First-principles data

We ran GFN1-xTB (tight binding) on WSSe (P3m1) and found that its calculated widest band gap in the vicinity of the Fermi level is 0.778 eV and its calculated HOMO-LUMO gap is 0.778 eV. As measured, WSSe (P3m1) has an optical gap of 1.9 eV (film, 1 layer, 0 K, photoluminescence).
We ran r2SCANh on In₃GaSe₃S (P3m1) (with -3% equibiaxial strain parallel to (0001) in the ordered crystal's frame) and found that its calculated widest band gap in the vicinity of the Fermi level is 1.936 eV and its calculated HOMO-LUMO gap is 1.936 eV.
We ran vdW-DF2 on YSc2AlN4 (R3m) and found that its calculated widest band gap in the vicinity of the Fermi level is 0.320 eV and its calculated HOMO-LUMO gap is 0.320 eV.
We ran PBE+D3(BJ) on O substituting for N in Ge₃N₄ (I-43d) (12.5% O doping) and found that its calculated widest band gap in the vicinity of the Fermi level is 0.906 eV and its calculated HOMO-LUMO gap is 0.000 eV.
We ran GGA-PBE on a neutral vacant N site in rock-salt ScN (32-atom supercell) and found that its calculated widest band gap in the vicinity of the Fermi level is 0.262 eV and its calculated HOMO-LUMO gap is 0.000 eV. In experiments on undoped ScN (Fm-3m), the band gap is 0.9 eV.
When Ga₂Se₂S (P1) is calculated with HSEsol, the calculated widest band gap in the vicinity of the Fermi level is 1.926 eV and the calculated HOMO-LUMO gap is 1.926 eV.
When a neutral vacant O site (site 3 of 3) in ordered Ge₀.₂₅Si₀.₇₅O₂ (Cmmm) (48-atom supercell) is calculated with vdW-DF-cx, the calculated widest band gap in the vicinity of the Fermi level is 2.560 eV and the calculated HOMO-LUMO gap is 2.560 eV.
We ran DFT-LDA on the neutral Cu interstitial in trigonal Se (27-atom supercell) and found that its calculated widest band gap in the vicinity of the Fermi level is 0.222 eV and its calculated HOMO-LUMO gap is 0.000 eV. As measured, undoped Se (gray, helical chains, P3121) has a band gap of 1.84 eV.
We ran HSE06@PBE on Tl2SiF6 (Fm-3m) and found that its calculated widest band gap in the vicinity of the Fermi level is 6.057 eV and its calculated HOMO-LUMO gap is 6.057 eV.
When neutral Nb on the Ta site in Li₂TaNbO₆ (R3) (40-atom supercell) is calculated with HSE, the calculated widest band gap in the vicinity of the Fermi level is 5.008 eV and the calculated HOMO-LUMO gap is 5.008 eV.
When N substituting for O (site 1 of 4) in LaTaO4 (Cmc21) (12.5% N) is calculated with GGA-PBEsol, the calculated widest band gap in the vicinity of the Fermi level is 2.180 eV and the calculated HOMO-LUMO gap is 0.202 eV.
When O substituting for N in a sheet of BN (1-in-16 replacement) is calculated with r2SCAN+D3(BJ), the calculated widest band gap in the vicinity of the Fermi level is 4.882 eV and the calculated HOMO-LUMO gap is 0.000 eV.
We ran HSE06@PBE on a neutral Se interstitial in WMo3S2Se6 (P3m1) (36-atom cell) and found that its calculated widest band gap in the vicinity of the Fermi level is 0.595 eV and its calculated HOMO-LUMO gap is 0.595 eV.
When In₂GaP₃ (P3m1) is calculated with PBE0, the calculated widest band gap in the vicinity of the Fermi level is 2.115 eV and the calculated HOMO-LUMO gap is 2.115 eV.
When Ga₂Al₂GeO₈ (C2/m) is calculated with DFT-LDA, the calculated widest band gap in the vicinity of the Fermi level is 3.016 eV and the calculated HOMO-LUMO gap is 3.016 eV.
When cubic diamond (C) is calculated with HSEsol, the calculated widest band gap in the vicinity of the Fermi level is 5.282 eV and the calculated HOMO-LUMO gap is 5.282 eV. Experiment gives it a band gap of 5.47 eV (diamond, 300 K).
We ran mBJ on Ba₄Zr₂HfTiO₁₂ (I4mm) and found that its calculated widest band gap in the vicinity of the Fermi level is 3.594 eV and its calculated HOMO-LUMO gap is 3.594 eV.
When Cu substituting for Mg (next to 2 As and 3 Br) in Mg4AsBr3Cl2 (P-62m) (25% Cu) is calculated with PBEsol+U (remark: doubtful), the calculated widest band gap in the vicinity of the Fermi level is 0.594 eV.
When BiSb₃Se₂Te₄ (Cm) is calculated with r2SCANh, the calculated widest band gap in the vicinity of the Fermi level is 0.531 eV and the calculated HOMO-LUMO gap is 0.531 eV.
When a neutral Mo vacancy in WMoS2Se2 (P-6m2) (24-atom cell) is calculated with HSEsol (remark: doubtful: the step to a band edge, which was taken from another method's bands, may not hold here), the calculated widest band gap in the vicinity of the Fermi level is 0.293 eV and the calculated HOMO-LUMO gap is 0.263 eV. When WMoS2Se2 (alloy, P63/mmc) is measured, the optical gap is 1.74 eV (nanostructure, UV-Vis absorbance).
When Se substituting for S (next to 1 Cd and 3 Hg) in ordered Cd₀.₅Hg₀.₅S (P3m1) (1-in-18 replacement) is calculated with HSE06@PBE, the calculated widest band gap in the vicinity of the Fermi level is 1.074 eV and the calculated HOMO-LUMO gap is 1.074 eV.
When vanadium substituting for Sn (site 1 of 2) in ordered Sn₀.₇₅Ge₀.₂₅O₂ (C2/m) (1-in-12 replacement) is calculated with HSE, the calculated widest band gap in the vicinity of the Fermi level is 3.104 eV, the calculated HOMO-LUMO gap is 3.104 eV, the total spin moment ms of the cell is 1 Bohr magnetons and the largest on-site spin moment is 0.823 Bohr magnetons.
When a neutral vacant O site (next to 1 Mg and 3 Zn) in ordered Mg₀.₅Zn₀.₅O (P3m1) (biaxially strained by +1.5% in the (0001) plane, cell of 36 atoms) is calculated with DFT-LDA, the calculated widest band gap in the vicinity of the Fermi level is 2.030 eV and the calculated HOMO-LUMO gap is 2.030 eV. As measured, Mg0.5Zn0.5O (alloy, P63mc) has a band gap of 4.5 eV (film).
We ran HSE06@PBE on Mo4S5Se3 (P3m1) and found that its calculated widest band gap in the vicinity of the Fermi level is 0.836 eV and its calculated HOMO-LUMO gap is 0.836 eV.
We ran GGA-PBE on Zr substituting for Ti in brookite TiO2 (Pbca) (1 in 16) and found that its calculated widest band gap in the vicinity of the Fermi level is 2.446 eV and its calculated HOMO-LUMO gap is 2.446 eV. As measured, undoped TiO2 (brookite, Pbca) has a band gap of 3.0 eV.
We ran PBE0@PBE on a neutral Y-on-La antisite in LaYAl2O6 (R32) (40-atom cell) and found that its calculated widest band gap in the vicinity of the Fermi level is 7.566 eV and its calculated HOMO-LUMO gap is 7.566 eV.
When a neutral vacant N site (site 4 of 8) in ordered Ge₁.₅Si₁.₅N₄ (Cc) (28-atom supercell) is calculated with DFT-LDA, the calculated widest band gap in the vicinity of the Fermi level is 1.295 eV and the calculated HOMO-LUMO gap is 0.143 eV.
We ran HSE06@PBE on a neutral native Zr interstitial in t-ZrO₂ (24-atom supercell) and found that its calculated widest band gap in the vicinity of the Fermi level is 3.208 eV and its calculated HOMO-LUMO gap is 1.615 eV. In the lab, undoped ZrO2 (tetragonal, P42/nmc) shows a band gap of 5.8 eV.
When a neutral vacant Se site (site 3 of 3) in ordered GaSe₀.₇₅S₀.₂₅ (P3m1) (32-atom supercell) is calculated with HSE06@PBE, the calculated widest band gap in the vicinity of the Fermi level is 0.776 eV and the calculated HOMO-LUMO gap is 0.776 eV.
When N substituting for C (next to 3 C and 1 Si) in SiC3 (R3m) (under -0.75% of biaxial strain in the (0001) plane ({111} on the underlying cubic axes), 1 in 21) is calculated with HSE (remark: doubtful), the calculated widest band gap in the vicinity of the Fermi level is 1.184 eV.
When a neutral Ga vacancy (next to 1 As and 3 P) in Ga3PAs2 (P3m1) (under +0.5% of biaxial strain in the (0001) plane ({111} on the underlying cubic axes), 24-atom cell) is calculated with r²SCAN, the calculated widest band gap in the vicinity of the Fermi level is 1.021 eV and the calculated HOMO-LUMO gap is 0.000 eV.
We ran r²SCAN on Cd6SSe3Te2 (P3m1) and found that its calculated widest band gap in the vicinity of the Fermi level is 0.510 eV and its calculated HOMO-LUMO gap is 0.510 eV.